crystal  space group  case  functional  remark  result  measured
SnMgO2  No. 107  -  DD-RSH-CAM  -  theoretical minimum direct energy gap 3.902 eV  -
SrSe2  No. 15  -  GGA-PBEsol  -  bulk modulus B 41 GPa  -
LaCsAs  No. 44  -  DFT-LDA  doubtful: it includes the strain energy of another functional's geometry  ΔH_f -0.38 eV atom⁻¹  -
La2FeCoO6  R-3  -0.75% uniaxial strain along [0001]  r²SCAN  -  maximum site-projected spin moment 3.931 Bohr magnetons; strain energy 0.571 meV per atom; stress along the uniaxial loading direction (positive for tension) -1.931 GPa  -
CrCa2P3  No. 2  (001) biaxial strain, ε = -1%  PBEsol+DMFT  -  largest screened d-shell local moment in the paramagnetic phase 0.480 Bohr magnetons; largest instantaneous d-shell magnetic moment 2.011 Bohr magnetons; effective mass enhancement 1.352  -
β-Zn2V2O7  C2/m  +3.6% shear strain between [010] and [100]  GLLB-SC  -  orientationally averaged effective hole mass (harmonic average) 2.271 m₀  -
Na2CdBr4  Cmmm  -2.25% uniaxial strain along [001]  DFT-LDA  -  conduction-band effective mass 0.32 m₀  -
VTl2SCl5  No. 107  (001) biaxial strain, ε = +1%  GGA-PBEsol  -  theoretical bandgap 0.56 eV  -
LiCd2ScTe4  I-42m  -  r²SCAN  -  ΔH_f -0.88 eV atom⁻¹  -
Ca2CN2H2  P-3m1  on the lattice of Sr2CN2H2  GGA-PBEsol  -  orientationally averaged effective hole mass (harmonic average) 1.421 m₀; G_H 19.75 GPa; VRH Young's modulus 46.57 GPa; stiffness matrix element C11 46.99 GPa; stiffness matrix element C12 9.03 GPa  -
TaCrMg2N4  No. 10  +1.5% uniaxial deformation along [100], cell otherwise fixed  r²SCAN  -  maximum site-projected spin moment 2.748 Bohr magnetons; strain energy 2.999 meV per atom; stress along the uniaxial loading direction (positive for tension) 6.672 GPa  -
Sr3CaMg4O8  Pm  -  HSE  -  theoretical minimum direct energy gap 4.698 eV  -
Al3In2AsSb4  No. 8  cell parameters taken from Ga2Al3AsSb4  HSE  -  theoretical minimum direct energy gap 1.580 eV  -
Zr5TiN5  No. 12  -  r²SCAN  -  average of the 6 shortest interatomic distances from the Ti site 2.228 Å  -
MnGe  P213  -  HSE  -  density of states N(E) averaged over approximately E_F ± 0.2 eV 0.365 states/eV per atom; spin polarisation in the vicinity of the Fermi level -7.94 %; maximum site-projected spin moment 3.118 Bohr magnetons  ordered moment 1.83 μB (B20 cubic, for Mn, 10 K, neutron powder diffraction)
UAu2  P6/mmm  -  GGA-PBEsol  not the ground state  atomic volume 19.4 Å^3/atom  volume 20.31 Å³/atom (diffraction)
Cu4W  No. 87  -  SevenNet-l3i5 (machine-learned potential)  -  stiffness matrix element C44 73.94 GPa; ν_H 0.387; polycrystalline longitudinal sound velocity 4.591 km/s; transverse wave speed c_T in a polycrystalline solid 1.972 km/s; θ_D from the mean sound velocity 284.9 K  -
In5Ga2PSb6  R3m  -1% biaxial strain in the (0001) plane  r²SCAN  -  ε_zz (z normal to the (0001) plane) 0.556 %  -
Sn2Cu4Sr  No. 140  (001) plane strained biaxially by +2.4%, remaining dimensions unchanged  HSE  doubtful  strain energy 10.73 meV per atom  -
SnSi3Te8  No. 5  -  r²SCAN  -  theoretical minimum direct energy gap 1.302 eV  -
SnCoMnTi  No. 216  -  GGA-PBEsol  without LO-TO splitting  maximum zone-center phonon frequency (no LO-TO splitting) 267 1/cm  -
Nb2Na2Se3Te  No. 156  -  r²SCAN  -  ΔH_f -1.08 eV atom⁻¹  -
Ga4TeSe3  No. 8  -  r²SCAN+D3(BJ)  -  distance from tellurium to the closest atom in its first coordination shell 2.625 Å; first-shell Te bond distance (max.) 2.630 Å  -
Be3Hg2Se3Te2  No. 8  -1% [010] uniaxial strain  SevenNet-0 (machine-learned potential)  -  strain energy 0.382 meV per atom; stress along the uniaxial loading direction (positive for tension) -0.514 GPa  -